Simulation summary

According to DFT-PBEsol, La3Ga2 (I4/mmm, no. 139) ((001) biaxial strain, ε = -1.5%) has an atomic volume of 26.7 Å3/atom.
At the DFT-PBEsol level, Ta2H (I4_1/amd, no. 141) shows an atomic volume of 12.5 Å3/atom.
According to DFT-PBEsol, Nb3CrC4 (Pm-3m, no. 221) has an atomic volume of 10.5 Å3/atom.
At the MACE-MPA-0 (machine-learned potential) level, AlPOS3 (P1, no. 1) shows an atomic volume of 21.7 Å3/atom.
According to r²SCAN+D3(BJ), AlClIBr (P1) has an atomic volume of 29.0 Å3/atom.
At the r²SCAN+SOC level, L12 PtPd3 (Pm-3m, no. 221) shows an atomic volume of 15.0 Å3/atom.
At the SevenNet-0 (machine-learned potential) level, BaY4Ca (P4/mmm, no. 123) shows an atomic volume of 37.9 Å3/atom.
At the MACE-MPA-0 (machine-learned potential) level, CoPSe (Pmn2_1, no. 31) shows an atomic volume of 15.0 Å3/atom.
At the r²SCAN-L level, Cd2Zn2SSe3 (Amm2, no. 38) shows an atomic volume of 25.0 Å3/atom.
At the PET-OMat-S (machine-learned potential) level, TlCoCl3 (P6_3/mmc, no. 194) ((10-10) biaxial strain, ε = -0.8%) shows an atomic volume of 24.9 Å3/atom.
At the DFT-r2SCAN level, BaSr2ZrAl2O9 (P-3m1) (-0.5% biaxial strain in the (0001) plane) shows an atomic volume of 12.2 Å3/atom.
At the DFT (LDA) level, AuTlBr4 (C2/m) shows an atomic volume of 29.4 Å3/atom.
At the HISS level, Y3Co2Pd (P4/mmm) shows an atomic volume of 21.1 Å3/atom.
At the MS1 level, α-SnS ((001) biaxial strain, ε = -0.75%) (remark: doubtful: the cell may not be fully relaxed) shows an atomic volume of 25.2 Å3/atom. Measurements on unstrained SnS (Pnma) find a volume of 24.19 Å³/atom (diffraction).
According to PET-MAD-S 1.6 (machine-learned potential), BaTiN2 (I-42d, no. 122) has an atomic volume of 17.0 Å3/atom.
According to DFT-PBEsol, CsBiN (C2/m) (+1% biaxial strain in the (010) plane) has an atomic volume of 36.6 Å3/atom.